Simulation summary

Formula; Space group; System; experiment; Method; Remark; Result
Ge2BiSbTe5; P1; P1 order with 44% unlike pairs; -; MACE-MPA-0 (machine-learned potential); -; energy relative to the Cm order 0.304 meV/atom
Cu5Lu; F-43m; -; -; DFT (LDA); -; calculated band gap 0.00 eV
Rb2Pd3Se4; Fddd; +0.75% biaxial strain in the (001) plane; -; DFT (PBEsol); -; volume 26.5 Å³ per atom
ZnAgLuP2; P3m1; -; -; DFT (LDA); doubtful: the gap is so narrow that the bands may be inverted; hole mass (harmonic mean over directions) 0.153 m_e
TaWCo6; P-6m2; -; -; DFT (LDA); -; formation energy -0.28 eV per atom
Ba2LaRuO6; P-1; +2% uniaxial strain along [100]; -; DFT (PBEsol); -; net magnetic moment 0.30 μB per atom
CuCaO2; P4/mmm; -; CuCaO2 (infinite-layer, P4/mmm): highest zone-centre phonon = 573 cm⁻¹ (film, 300 K, infrared reflectivity); vdW-DF-cx; without LO-TO splitting; highest zone-center phonon frequency 588 cm⁻¹
CrMoN2; P-3m1; -; -; DFT (LDA); doubtful: it includes the strain energy of another functional's geometry; formation energy -0.83 eV per atom
AlIn3P4; R3m; +1% biaxial strain in the (0001) plane; -; DFT (PBEsol); -; "energy relative to the unstrained cell 2.160 meV/atom; mean in-plane stress, positive in tension 1.441 GPa"
AlBP2; P-3m1; at 2 GPa; -; PBE+D3(BJ); -; calculated band gap 0.00 eV
GeSb2Te4; -; two-dimensional structure, -2% biaxial strain in its plane; -; DFT (PBE); doubtful; ionization potential 4.40 eV
Al2Ga2InP5; Imm2; -2.4% biaxial strain in the (010) plane; -; vdW-DF-cx; -; calculated smallest direct gap 1.126 eV
NiCo2Fe3; Cmmm; -; -; DFT (PBE); -; "density 8.279 g/cm³; mean distance to the nearest neighbour 2.457 Å; lattice constant a 3.916 Å; lattice constant b 11.75 Å; lattice constant c 3.000 Å; mean distance from the Ni site to its 14 nearest neighbours 2.628 Å"
MnI2; -; two-dimensional structure; -; WC; -; net magnetic moment 1.67 μB per atom
Pd5Ti; F-43m; on the lattice of ZrPd5; -; optB88-vdW; -; density of states within about 0.2 eV of the Fermi level 0.825 states/eV per atom
In2GaAlAs3P; Cm; +1.2% biaxial strain in the (001) plane; -; DFT (PBEsol); -; calculated band gap 0.41 eV